DFT results

cubic La2TiVO6 [No. 225] by PBEsol (remark: doubtful) -> atomic volume 11.7 Å³/atom
orthorhombic Al2B2N3Sb [No. 38], under 8 GPa by PET-MAD-S 1.6 (machine-learned potential) (remark: doubtful: it relaxed to a cell whose proportions differ from the given one's by over 8%) -> atomic volume 12.9 Å³/atom
hexagonal MoReS4 [No. 187] by PBEsol+D3(BJ)-ATM -> atomic volume 16.2 Å³/atom
BaSb2O6 [P-31m], -1.2% biaxial strain in the (11-20) plane by PBEsol -> atomic volume 15.5 Å³/atom [experiment: unstrained BaSb2O6 (P-31m): volume 15.59 Å³/atom (294 K, diffraction)]
PbCdSSe [P3m1] by PBE -> atomic volume 25.5 Å³/atom
NbOS [Cmmm] by CHGNet 0.3.0 (machine-learned potential) -> atomic volume 15.8 Å³/atom
tetragonal Li2CrF6 [No. 136], uniaxial strain ∥ [001]: +1% by PET-OMat-S (machine-learned potential) -> atomic volume 10.9 Å³/atom [experiment: unstrained Li2CrF6 (P21/c): volume 10.38 Å³/atom (diffraction)]
YScPb [I4/mmm], -1.5% biaxial strain in the (001) plane by r2SCAN -> atomic volume 26.6 Å³/atom
monoclinic TaSnTe4 [No. 10] by r2SCAN+rVV10 -> atomic volume 30.8 Å³/atom
tetragonal ordered CrS0.5Se0.5 [No. 99] by LDA -> atomic volume 16.7 Å³/atom
Cu2CdSnO4 [P4mm] by rVV10 -> atomic volume 14.5 Å³/atom
rhombohedral ordered Mg0.5Zn0.5Se [No. 160], uniaxial strain ∥ [0001]: -1.5% by PBEsol -> atomic volume 24.1 Å³/atom
Ru2CoNi [P2/m] by PBEsol -> atomic volume 12.0 Å³/atom
monoclinic CdHgZn2S4 [No. 8] by AM05 -> atomic volume 22.5 Å³/atom
rhombohedral InBSb2 [No. 160], under 4.5 GPa by r2SCAN -> atomic volume 24.5 Å³/atom
Ba2ZrTiO6 [Pmm2], +0.75% uniaxial strain along [001] by PET-MAD-S 1.6 (machine-learned potential) -> atomic volume 14.0 Å³/atom